DFT results

Q: What does DFT-PBE give for TiMoCoAl5 (P4/mmm) (+0.5% uniaxial strain along [100])?
A: The unit-cell parameter c is 8.380 Å, the density ρ is 4.766 g cm⁻³, the average nearest-neighbor distance is 2.649 Å, the min. Mo–1NN distance is 2.649 Å, the longest Mo bond length in the first coordination shell is 2.867 Å and the mean strain normal to the load axis is -0.202 %.

Task: estimate the DFT-PBEsol result for InGa4P3As2 (R3m) (+1% biaxial strain in the (10-10) plane).
Answer: unit-cell parameter c 49.18 Å, density ρ 4.709 g cm⁻³, average nearest-neighbor distance 2.399 Å, min. P–1NN distance 2.358 Å, longest P bond length in the first coordination shell 2.496 Å and strain along the (10-10) plane normal -0.613 %

Task: estimate the DFT-PBE result for V2NbMoO8 (Cmmm) (+2% biaxial strain in the (100) plane) (remark: doubtful).
Answer: unit-cell parameter c 5.936 Å, min. O–1NN distance 1.963 Å and longest O bond length in the first coordination shell 2.050 Å

Task: estimate the DFT-PBE result for wurtzite CuCl (P63mc) (-1% uniaxial strain along [11-20]).
Answer: unit-cell parameter c 6.340 Å, density ρ 4.124 g cm⁻³, average nearest-neighbor distance 2.329 Å, min. Cu–1NN distance 2.329 Å, longest Cu bond length in the first coordination shell 2.358 Å and mean strain normal to the load axis 0.387 %
When unstrained CuCl (P63mc) is measured, a = 3.91, c = 6.42 Å (high-temperature form, above 412 C). When unstrained CuCl (nantokite, F-43m) is measured, the density is 4.136 g/cm³ (298 K).

Q: What does DFT-PBE give for Ni2AlSb (P4mm) (+1.5% biaxial strain in the (100) plane)?
A: The unit-cell parameter c is 5.194 Å, the density ρ is 7.331 g cm⁻³, the average nearest-neighbor distance is 2.486 Å, the min. Al–1NN distance is 2.412 Å, the longest Al bond length in the first coordination shell is 3.008 Å and the strain along the (100) plane normal is -2.539 %.

Q: What does DFT-PBEsol give for Sr2H2ClBr (P4mm) (-0.8% uniaxial strain along [100])?
A: The unit-cell parameter c is 7.109 Å, the density ρ is 4.071 g cm⁻³, the average nearest-neighbor distance is 2.671 Å, the min. H–1NN distance is 2.448 Å and the longest H bond length in the first coordination shell is 2.488 Å.

Task: estimate the DFT (LDA) result for Ba2IrO4 (I4/mmm) (-1.5% uniaxial strain along [100]).
Answer: unit-cell parameter c 13.09 Å, density ρ 8.712 g cm⁻³, average nearest-neighbor distance 2.164 Å, min. Ir–1NN distance 1.944 Å, longest Ir bond length in the first coordination shell 2.035 Å and mean strain normal to the load axis 0.506 %
Measurements on unstrained Ba2IrO4 (K2NiF4-type layered perovskite, tetragonal, I4/mmm) find a = 4.03, c = 13.333 Å.

Q: What does r2SCAN+D3(BJ) give for calomel (HgCl) (-1% biaxial strain in the (100) plane)?
A: The unit-cell parameter c is 10.93 Å, the density ρ is 7.207 g cm⁻³, the average nearest-neighbor distance is 2.448 Å, the min. Hg–1NN distance is 2.448 Å, the longest Hg bond length in the first coordination shell is 2.565 Å and the strain along the (100) plane normal is 1.832 %.
Measurements on unstrained HgCl (I4/mmm) find a = 4.485, c = 10.955 Å (303 K, X-ray powder diffraction). Measurements on unstrained HgCl (calomel, tetragonal, I4/mmm) find a density of 7.15 g/cm³.

Task: estimate the DFT-PBEsol result for InAlN2 (P3m1) (-1% biaxial strain in the (10-10) plane).
Answer: unit-cell parameter c 5.394 Å, density ρ 5.530 g cm⁻³, average nearest-neighbor distance 1.943 Å, min. N–1NN distance 1.857 Å, longest N bond length in the first coordination shell 2.163 Å and strain along the (10-10) plane normal 0.793 %

Q: What does DFT-PBE give for Zr2PtNiSn2 (R3m) (+1.5% uniaxial strain along [1-100])?
A: The unit-cell parameter c is 21.70 Å, the density ρ is 8.935 g cm⁻³, the average nearest-neighbor distance is 2.680 Å, the min. Ni–1NN distance is 2.642 Å, the longest Ni bond length in the first coordination shell is 2.746 Å and the mean strain normal to the load axis is -0.409 %.

Q: What does DFT-PBEsol give for T′-phase La2CuO4 (+1% uniaxial strain along [100])?
A: The unit-cell parameter c is 12.47 Å, the density ρ is 6.846 g cm⁻³, the average nearest-neighbor distance is 2.193 Å, the min. Cu–1NN distance is 1.970 Å, the longest Cu bond length in the first coordination shell is 2.001 Å and the mean strain normal to the load axis is -0.341 %.
Experiment gives unstrained La2CuO4 (Cmce) a density of 7.03 g/cm³ (single crystal, annealed in N2). Experiment gives unstrained La2CuO4 (tetragonal K2NiF4 type, I4/mmm) a = 3.778, c = 13.093 Å.

Task: estimate the DFT-PBEsol result for Ca3AsPO8 (R3m) (+2% uniaxial strain along [11-20]).
Answer: unit-cell parameter c 18.63 Å, density ρ 3.743 g cm⁻³, average nearest-neighbor distance 1.774 Å, min. O–1NN distance 1.540 Å, longest O bond length in the first coordination shell 1.708 Å and mean strain normal to the load axis -0.525 %